InWO3 in Pm-3m, initial space group R-3c
functional: DFT-PBE
remark: doubtful
near-Fermi-level density of states (DOS, window half-width ≈ 0.4 eV): 0.260 states/eV per atom

CoTi2 in Fm-3m
functional: DFT-PBEsol
length of lattice vector a: 5.713 Å
density ρ: 5.510 g/cc
average nearest-neighbor distance: 2.474 Å

rutile NiF2 in P42/mnm
functional: PBE0
theoretical band gap: 6.76 eV
expt.: band gap 9.0 eV

MnFe in P-6m2
functional: MEAM (force field)
remark: without LO-TO splitting
top zone-centre optical mode: 251 cm-1

Li2PtH4 in I4/mmm
functional: DFT-PBEsol
remark: doubtful
hole eff. mass (directional harmonic avg.): 1.246 m₀

Hg2BeSTe2 in Imm2
functional: DFT-PBEsol
bulk modulus K: 53 GPa

Ba2AlTaO6 in P4/mmm
functional: MACE-MPA-0+D3(BJ) (machine-learned potential)
ΔEf: -3.17 eV atom⁻¹

Ruddlesden-Popper Ba3Zr2S7 in I4/mmm, under biaxial strain of -2.4% in the (001) plane
functional: r2SCAN+D3(BJ)-ATM
atomic volume: 25.7 Å³/atom
expt.: unstrained Ba3Zr2S7 (I4/mmm): volume 26.55 Å³/atom (295 K, diffraction)

SbBN2 in R3m
functional: PW91
near-Fermi-level density of states (DOS, window half-width ≈ 0.2 eV): 0.236 states/eV per atom
⟨vF⟩: 4.834 10⁵ m/s

t-Te, biaxially strained by +1.6% in the (0001) plane, cell otherwise fixed
functional: r2SCAN+D3(BJ)
theoretical band gap: 0.39 eV
expt.: unstrained Te (P3121): band gap 0.33 eV

bismoclite (BiOCl) in P4/nmm
functional: DFT-PBE
hole eff. mass (directional harmonic avg.): 1.116 m₀

ordered Mg0.5Cd0.5S in R-3m
functional: HSE06@PBE
theoretical Eg (direct): 2.572 eV

FeCoAgPb in F-43m, P = 12 GPa
functional: DFT-PBEsol
theoretical band gap: 0.00 eV

LiAgF2 in R-3m
functional: SevenNet-0 (machine-learned potential)
total energy with respect to the Cm structure: -36.70 meV/atom

ZrTaTi2Si4 in Pmmm
functional: DFT-PBEsol
near-Fermi-level density of states (DOS, window half-width ≈ 0.2 eV): 0.537 states/eV per atom

Bi4AsO4I in C2/m, uniaxially strained by -0.75% along [001]
functional: SevenNet-0 (machine-learned potential)
energy relative to the unstrained structure: 0.233 meV/atom
σ (uniaxial, tension positive): -0.481 GPa